Formula & Space group & Case & Theory & Remark & Result & measured \\
\hline
Sb2Te3 & - & sheet, -3% biaxial strain in its plane & DFT-PBE & - & electron affinity 3.84 eV & - \\
Y₃TaO₇ & Cmmm & using the La₃TaO₇ cell parameters & DFT-PBE & - & mean distance to the nearest neighbour 2.178 Å; mean distance from the Y site to its first shell of neighbours 2.498 Å & - \\
CoPt & R3̄m & - & DFT-PBE & - & density of states within about 0.2 eV of the Fermi level 0.989 states/eV per atom; mean Fermi velocity 4.127 10⁵ m/s; spin polarisation near the Fermi level -62.84 %; largest spin moment on one atom 1.869 μB & CoPt (P4/mmm): ordered moment 1.7 μB (powder, for Co, neutron diffraction) \\
B₄Al₄NP₇ & Cm & - & SevenNet-0 (machine-learned potential) & - & volume 14.6 Å³/atom & - \\
CoCd₂ & Fddd & - & DFT-PBE & - & net magnetic moment 0.36 μB/atom & - \\
GeSi₃C₆ & Cm & - & rSCAN & doubtful: it includes the strain energy of another functional's geometry & formation energy 0.54 eV/atom & - \\
CsTe2O6 & R-3m & - & MACE-MPA-0 (machine-learned potential) & doubtful & bulk modulus 108 GPa & - \\
W₄Mo₃ & Fmmm & -0.5% biaxial strain parallel to (001) & PET-OMat-S (machine-learned potential) & - & energy relative to the unstrained cell 1.149 meV/atom; mean in-plane stress, positive in tension -2.370 GPa & - \\
CoAgGa & P3m1 & moments aligned ferromagnetically & DFT-PBEsol & - & net magnetic moment 0.37 μB/atom & - \\
CrI₂ & P2₁ & -1% axial strain in the [100] direction & PBE+D3(BJ) & doubtful: the gap is so narrow that the bands may be inverted & mean electron effective mass 0.87 m_e & - \\
Ga₃AlN₄ & P4̄3m & (001)-plane biaxial strain: +2%, cell clamped out of plane & DFT-PBEsol & without LO-TO splitting & highest zone-center phonon frequency 661 cm-1 & - \\
Ta2Nb2TiC5 & Cm & -2.4% biaxial strain in the (010) plane & DFT-PBE & - & longest distance from Nb to its first shell of neighbours 2.253 Å; strain normal to the (010) plane 1.487 % & - \\
RbAu3Se2 & P-3m1 & +1.2% biaxial strain in the (0001) plane & LDA+SOC & - & mean electron effective mass 0.30 m_e & - \\
Ge₂SnTiO₆ & Pmm2 & - & DFT-PBE & - & formation energy -1.68 eV/atom & - \\
GeBiSbTe₄ & R3̄m & - & DFT (LDA) & doubtful: it includes the strain energy of another functional's geometry & formation energy -0.11 eV/atom & - \\
CoPtGe₂Si₂ & R3̄m & - & DFT-PBE & doubtful: it includes the strain energy of another functional's geometry & formation energy -0.30 eV/atom & - \\
Pt₄Zn₃Ga₃ & P2/m & - & DFT-PBE & - & volume 16.7 Å³/atom & - \\
ScGe₂BiO₆ & Amm2 & - & DFT-r2SCAN & - & density 5.707 g/cm³; mean distance to the nearest neighbour 1.984 Å; lattice constant a 8.235 Å; lattice constant b 5.980 Å; lattice constant c 5.852 Å; mean distance from the Ge site to its 3 nearest neighbours 1.999 Å & - \\
BiSbO₄ & Cmmm & +2.4% axial strain in the [001] direction & PBE+D3 & - & energy relative to the unstrained cell 5.154 meV/atom; uniaxial stress, positive in tension 4.562 GPa & - \\
orthorhombic tridymite (SiO₂) & C222₁ & under uniaxial strain of +1.6% in the [100] direction, other dimensions fixed & DFT-PBE & - & energy relative to the unstrained cell 0.838 meV/atom; uniaxial stress, positive in tension 1.057 GPa & - \\
GdIr4Cu2Zn6 & Immm & - & PBE+U & - & formation energy -0.27 eV/atom & - \\
MnCoNi₂ & Pmmm & - & DFT-PBE & - & longest distance from Co to its first shell of neighbours 2.519 Å & - \\
Ti₂IrNiSi₂ & Pmn2₁ & -3% biaxial strain parallel to (100) & DFT-r2SCAN & - & volume 13.4 Å³/atom & - \\
Sr₄SSe₃ & R3̄m & under uniaxial strain of +1% in the [112̄0] direction, other dimensions fixed & PET-OMat-S (machine-learned potential) & - & energy relative to the unstrained cell 0.733 meV/atom; uniaxial stress, positive in tension 0.752 GPa & - \\